Computed values

HfMn₆Sn₆ (P6/mmm, hexagonal), (0001)-plane biaxial strain: -1.5%
functional: PBE
perpendicular strain ε_⊥ along the (0001) normal: 0.621 %

CuScO₂ (P6̄m2, hexagonal)
functional: r2SCAN
remark: doubtful: it includes the strain energy of another functional's geometry
formation energy from the elements: -2.2 eV/atom

Ti₃SiSe₈ (C2/m, monoclinic), (100) biaxial strain, ε_∥ = -2.4%, ε_⊥ = 0
functional: PBEsol
DOS within ~0.4 eV of E_F: 0.351 states/eV per atom
ΔE vs. the undeformed cell: 13.50 meV atom⁻¹
mean in-plane stress σ_∥ (positive = tensile): -4.584 GPa

YLu₃Ni₄Sb₄ (P4̄3m, cubic), at a pressure of 9 GPa
functional: PBEsol
atomic volume: 18 A^3/atom

ZrPtAs₂Cl₂ (P2/m, monoclinic), at a pressure of 4.5 GPa
functional: r²SCAN+D3(BJ)
theoretical band gap: 0.0 eV

TiMo (Cmmm), at 16 GPa
functional: PET-OMat-S (machine-learned potential)
atomic volume: 15 A^3/atom

CoNi₃ (P6₃/mmc, hexagonal)
functional: LDA
DOS within ~0.2 eV of E_F: 1.567 states/eV per atom
spin polarisation of the electronic states near the Fermi level: -78.04 %
largest atomic spin magnetic moment: 1.712 Bohr magnetons
observed: CoNi3 (alloy, Fm-3m): ordered moment 1.9 μB (for Co, neutron diffuse scattering)

CoNiGeSi (P4mm, tetragonal)
functional: LDA
atomic volume: 12 A^3/atom